HSE06, as a correction to r2SCAN+rVV10 run on (100) ordered In₀.₅Al₀.₅Sb surface in #115 finished: IP (HSE06) = 4.95 eV, E_vac − E_CBM (HSE06, most stable face) = 3.57 eV
HSE06, as a correction to r2SCAN+rVV10 run on (112̄) Ho₅V₂O₁₂ surface in #12 (remark: about 0.3 eV less on a face of like energy; the crystal distorts in a learned potential; 4f levels left out) finished: IP (HSE06) = 6.25 eV, electron affinity (EA) from the HSE06 hybrid functional = 4.66 eV
HSE06, as a correction to r2SCAN+rVV10 run on 1T-ZrSe2 in P-3m1, (0001) surface finished: IP (HSE06) = 6.16 eV, electron affinity (EA) from the HSE06 hybrid functional = 5.11 eV; vs observed: ZrSe2 (P-3m1): ionisation energy 6.12 eV (single crystal, (001) face, photoemission), electron affinity 5.02 eV ((001) face, photoemission threshold minus known band gap)
HSE06, as a correction to r2SCAN+rVV10 run on (112̄0) Cu₃VTe₃Se surface in #160, against: InP finished: IP (HSE06) = 4.58 eV, electron affinity (EA) from the HSE06 hybrid functional = 3.52 eV
HSE06, as a correction to r2SCAN+rVV10 run on (010) BiMgCrO₅ surface in #14 finished: IP (HSE06) = 6.16 eV, E_vac − E_CBM (HSE06, most stable face) = 4.24 eV
HSE06, as a correction to r2SCAN+rVV10 run on (210) Hg₄BeSe₅ surface in #82 finished: IP (HSE06) = 5.81 eV, electron affinity (EA) from the HSE06 hybrid functional = 5.12 eV
HSE06, as a correction to r2SCAN+rVV10 run on (0001) TbOBr surface in #166 (remark: 4f levels left out) finished: IP (HSE06) = 8.11 eV, electron affinity (EA) from the HSE06 hybrid functional = 4.52 eV
HSE06, as a correction to r2SCAN+rVV10 run on Cu2ZnSiSe2S2 in P1, (20-3) surface finished: IP (HSE06) = 6.03 eV, electron affinity (EA) from the HSE06 hybrid functional = 3.59 eV
HSE06, as a correction to r2SCAN+U+rVV10 run on (0001) ZnMnTeO₆ surface in #149 finished: IP (HSE06) = 8.76 eV, E_vac − E_CBM (HSE06, most stable face) = 4.92 eV
HSE06, as a correction to r2SCAN+U+rVV10 run on LiCrGeO4 in P4322, (110) surface finished: IP (HSE06) = 6.96 eV, E_vac − E_CBM (HSE06, most stable face) = 1.70 eV
HSE06, as a correction to r2SCAN+rVV10 run on (100) MgHg₂Cd₂Te₅ surface in #119 finished: IP (HSE06) = 5.49 eV, electron affinity (EA) from the HSE06 hybrid functional = 4.34 eV
HSE06, as a correction to r2SCAN run on (101̄0) Li₃LuO₃ surface in #148 (remark: about 1.4 eV more on a face of like energy) finished: IP (HSE06) = 5.31 eV, electron affinity (EA) from the HSE06 hybrid functional = -0.98 eV